First-principles data

[HSEsol] YInS3 (space group P212121): volume = 21 A^3/atom
[DFT-r2SCAN] monoclinic Ti₈ON₃ (space group C2/m), native N interstitial: N–host binding energy for a single guest atom = 3.61 eV, ΔV on adding one N atom = 1.3 Å³, change in total magnetic moment of the cell on adding one N atom = 0.00 μB
[r2SCAN+rVV10] tetragonal Ga₂SiSe (space group I4̄2d), (102) face: surface energy = 0.9 J m-2
[DFT-r2SCAN] V6IrSi (space group F4132), (110) surface: surface energy = 3.2 J m-2
[DFT-r2SCAN] hexagonal Zr₂TiN (space group P6₃/mmc) (remark: the magnetic order is undecided): magnetization M = 0.0 μ_B/atom
[DFT-HSE06] rhombohedral Ti₇V₁₆SiO₅₆ (space group R3̄): theoretical VBM–CBM gap = 3.4 eV
[r2SCAN linear response, Monte Carlo] rhombohedral Fe₁₂Rh (space group R3̄), transition: Curie: Curie temperature from linear-response exchange parameters = 1649 K
[DFT-r2SCAN] orthorhombic CaVO₃, (100) face: surface energy = 1.1 J m-2
[DFT-r2SCAN] tetragonal CaPdHg₅ (space group P4/mmm), (102) face: workfunction = 3.8 eV
[r2SCAN+rVV10] orthorhombic Sr₂SnS₄ (space group Ama2): B_0 = 38 GPa
[DFT-HSE06] monoclinic AuTaO₃ (space group C2/m): theoretical VBM–CBM gap = 2.6 eV
[DFT-r2SCAN] monoclinic Sr₃Ga₂O₆ (space group P2₁): STH binding energy = 0.923 eV, hole polaron level depth (ε_pol − E_VBM) = 2.06 eV
[r2SCAN+rVV10] monoclinic BiSb₃Se₆ (space group P2₁/m), (101̄) face: surface energy = 0.3 J m-2
[DFT-HSE06] orthorhombic sodium niobate (space group Pna2₁): theoretical VBM–CBM gap = 3.9 eV; vs measured: NaNbO3 (perovskite, Pbcm): band gap 3.3 eV
[DFT-r2SCAN] orthorhombic Mn₅Co₆Ga (space group Cmmm) (remark: 29% if the elements aren't told apart): percentage area of the main crystallographic form in the equilibrium habit = 21 %
[DFT-r2SCAN] tetragonal GaRuO₄ (space group I4₁md), neutral O vacancy: net magnetic moment of the vacancy supercell relative to the pristine supercell = 0.10 μB
[r2SCAN+rVV10, Reuss's bound at 300 K] In16BiAs15 (space group I-43m): bulk modulus (Reuss bound) at 300 K calculated with r²SCAN = 56.9 GPa
[r2SCAN+rVV10] tetragonal ordered Hg₀.₂Cd₀.₈Te (space group I4̄): ΔE_f = -0.4 eV/atom
[DFT-r2SCAN] ThTa2O7 (space group Imma): volume = 14 A^3/atom
[DFT-r2SCAN] orthorhombic zirconium digermanide (space group Cmcm), C at an interstitial site: C–host binding energy for a single guest atom = -2.87 eV, ΔV on adding one C atom = 11.9 Å³, change in total magnetic moment of the cell on adding one C atom = 0.00 μB
[G0W0@r2SCAN (with r2SCAN's spin-orbit coupling added)] tetragonal Ag₂InBS₄ (space group I4̄): theoretical spin-orbit-corrected G0W0 minimum direct gap = 2.42 eV, theoretical offset of the smallest direct gap above the band gap in G0W0 with SOC = 0.23 eV
[r2SCAN+rVV10] tetragonal Ba₃Sc₂O₆ (space group I4/mmm): magnetization M = 0.0 μ_B/atom
[DFT-r2SCAN] monoclinic Zr₈CO₃ (space group C2/m): degree of elongation of the equilibrium particle shape = 1.14, particle flatness (Wulff model) = 1.03, average surface energy of the equilibrium crystal shape = 1.742 J m-2, formation energy at a particle size of 5 nm = -1.388 eV/atom, Wulff crystal sphericity = 0.93
[DFT-r2SCAN] monoclinic La₂₈CoPd₁₁ (space group Cm) (remark: the magnetic order is undecided): magnetization M = 0.0 μ_B/atom
[DFT-r2SCAN] cubic Ti₂MnOs (space group Fm3̄m), (311) face: surface energy = 2.5 J m-2
[G0W0@r2SCAN] BaZn2O3 (space group Cmc21): theoretical minimum direct gap minus fundamental gap from G0W0, excluding exciton binding = 0.00 eV
[DFT-r2SCAN] orthorhombic Sc₂Ti₃Ge₄ (space group Pnma): ΔE_f = -0.9 eV/atom
[DFT-r2SCAN] monoclinic W₁₅FeB₁₆ (space group C2), (001) face: surface energy = 2.8 J m-2
[DFT-HSE06] α-SnSe (space group Pnma): theoretical direct gap E_g^dir = 1.30 eV, theoretical E_gap with SO coupling = 1.01 eV; vs measured: smallest direct gap 1.07 eV (orthorhombic (GeS-type, Pnma), single crystal, 20 K, photoreflectance), band gap 0.94 eV (orthorhombic Pnma layered, powder, 300 K, diffuse reflectance)
[DFT-r2SCAN] monoclinic Li₂NiO₃ (space group C2/m): hole polaron level depth (ε_pol − E_VBM) = 0.44 eV, STH binding energy = 0.006 eV
[DFT-HSE06] monoclinic MgTeO₄ (space group P2/c): theoretical VBM–CBM gap = 3.6 eV
[r2SCAN+rVV10] monoclinic Ti₇MoS₂₄ (space group Cm): volume = 18 A^3/atom